First-principles data

derived from HSE06, and from the study of doping limits (r²SCAN, against HSE06's band edges) gives trigonal LaLi3Sb2 (P-3m1) a span between the two doping limits of 2.07 eV.
hybrid DFT (HSE06) predicts that monoclinic Cu2O7Sr4 (C2/m) has a calculated band gap of 0.00 eV.
DFT (r2SCAN) gives Y16ZnRu15O48 (P-1) a volume of 11.4 Å³ per atom.
DFT (r2SCAN) predicts that rhombohedral Co2Fe2Ge (R-3m) (remark: 60% if the elements aren't told apart) has a share of the equilibrium shape on its main form of face of 34 %.
r²SCAN+rVV10 predicts that hexagonal Ba2I6Sr (P-62m) has a volume of 39.8 Å³ per atom.
hybrid DFT (HSE06) predicts that cubic F6InNb (Fm-3m) has a calculated least direct gap of 4.41 eV, a density of 2.52 g/cm³ and an energy above competing phases of -69 meV/atom.
DFT (r2SCAN) gives tetragonal AgAu5Ga (P4/mmm) a calculated band gap of 0.00 eV.
r²SCAN+rVV10 gives cubic Mg24Te32TiZn7 (P-43m) (remark: the magnetic order is undecided) a net magnetic moment of 0.03 μB per atom.
r²SCAN+rVV10 predicts that monoclinic Bi2K3 (C2/c) has a volume of 40.4 Å³ per atom.
r²SCAN+rVV10 gives orthorhombic Cl6CsKPb2 (Amm2) a net magnetic moment of 0.00 μB per atom.
the study of a defect (r²SCAN+rVV10, against HSE06's band edges) predicts that N replacing O in O1-nickel dioxide has a defect's formation energy in mid-gap, under the growth that favours it of 4.52 eV.
hybrid DFT (HSE06) predicts that orthorhombic barium indate (Pbam) has a volume of 16.3 Å³ per atom. Measurements on Ba2In2O5 (Ima2) find a volume of 16.97 Å³/atom (diffraction).
DFT (r2SCAN) predicts that Y4C3 (I-43d) has a net magnetic moment of 0.00 μB per atom.
DFT (r2SCAN) gives the tetragonal AlMgPd2(001) surface (P4/mmm) a surface energy of 1.49 J/m².
hybrid DFT (HSE06) predicts that Ba2Ag2HfSe5 (C2/m) has a calculated band gap of 0.97 eV.
GW (G₀W₀@r²SCAN) gives orthorhombic MgO5Sn2 (Cmcm) (start: r²SCAN) a calculated band gap of 4.48 eV.
r²SCAN+rVV10 gives the rhombohedral As2GeTe4(10-14) surface (R3m) a surface energy of 0.41 J/m².
DFT (r2SCAN) gives orthorhombic BaRbS4Ta (Pnma) a density of 4.20 g/cm³, an energy above competing phases of -41 meV/atom and a cohesive energy of 4.94 eV/atom.
DFT (r2SCAN) predicts that a neutral O vacancy in monoclinic Ir2La5O12 (C2/m) has a change of the net moment by a vacancy of 0.00 μB.
r²SCAN, without spin-orbit coupling, over all directions predicts that tetragonal Cd2CuInS4 (I-42m) has a mean electron effective mass of 0.13 electron masses.
r²SCANh gives In31SbO48 (R3) (no spin) a volume of 12.7 Å³ per atom.
DFT (r2SCAN) predicts that tetragonal CaO4Pd2 (I41/a) has a shear modulus of 35 GPa and a Young's modulus of 94 GPa.
r²SCAN+U gives the cubic O4TiV2(311) surface (Fd-3m) (remark: may be polar) a surface energy of 1.61 J/m².
DFT (r2SCAN) predicts that monoclinic AlMn6Si (C2/m) has a volume of 13.3 Å³ per atom.